First-principles data

Q: What does r2SCAN give for monoclinic HfCr3Zn2N2 [Cm, #8]?
A: The total magnetic moment per atom is 0.83 μ_B/atom.

Q: What does PBEsol+DMFT give for rhombohedral Ni3CuS8 [R-3, #148]?
A: The largest long-lived d-shell local moment in the paramagnetic state is 0.427 μB and the instantaneous d-shell moment (maximum over sites) is 1.141 μB.

Task: estimate the PBEsol result for the (010) surface of orthorhombic LaYNiCu [Amm2, #38] (5.6 Å thin film).
Answer: surface energy 1.25 J m⁻²

Q: What does PBEsol give for a neutral Ti vacancy (site 3 of 6) in Ti2CoCu [P4mm] (48-atom cell)?
A: The mean outward relaxation of the nearest neighbours around the defect is -0.154 angstrom and the largest host-atom relaxation distance is 0.442 angstrom.

Task: estimate the r²SCAN+SOC result for the (001) surface of orthorhombic RbSrCl3 [Pnma, #62] (15.2 Å thin film).
Answer: CBM depth below vacuum 1.60 eV

Q: What does HSE06 give for monoclinic ordered RuSi0.5Ge0.5 [P21, #4]?
A: The calculated electronic band gap is 0.63 eV.
Measurements on RuSi0.5Ge0.5 (alloy, P213) find a band gap of 0.2 eV (electrical transport).

Q: What does r2SCAN give for nitrogen on the oxygen site (3-fold site) in fergusonite-type europium tantalate (substitution level 1/16)?
A: The density of states within about 0.4 eV of the Fermi energy is 0.233 states/eV per atom, the spin polarization near EF is 99.60 %, the total spin moment ms of the cell is 23 μB and the maximum spin magnetic moment on a single atom is 6.073 μB.

Q: What does SevenNet-l3i5 (machine-learned potential) give for the (11-20) surface of YNi4GaAl2 [R-3m] (6.0 Å film)?
A: The surface energy is 1.32 J m⁻².